DFT results

formula; space group; lab value; method; remark; volume [Å³ per atom]
dicalcium nitride; R3̄m, no. 166; volume = 24.02 Å³/atom (298 K, diffraction); r²SCAN; -; 24.1
ordered Zr₀.₅Ti₀.₅Si; Pmc2₁, no. 26; -; SevenNet-l3i5 (machine-learned potential); -; 16.6
LaLuB₁₂; Fm3̄m, no. 225; -; r²SCAN; -; 9.9
Ni3Sn2Bi2; C2/m; -; PET-OMat-S (machine-learned potential); -; 19.7
pyrophanite (manganese titanate); R3̄, no. 148; volume = 10.89 Å³/atom (diffraction); PET-OMat-S (machine-learned potential); not the ground state; 11.3
Mg₂ZnO₃; P3̄m1, no. 164; -; SevenNet-0 (machine-learned potential); -; 9.8
magnesium metasilicate; C2/m, no. 12; MgSiO3 (Pbca): volume = 10.42 Å³/atom (diffraction); MACE-MPA-0 (machine-learned potential); -; 10.4
tetragonal strontium zirconate; -; SrZrO3 (Pnma): volume = 13.79 Å³/atom (diffraction); GGA-PBEsol; -; 13.7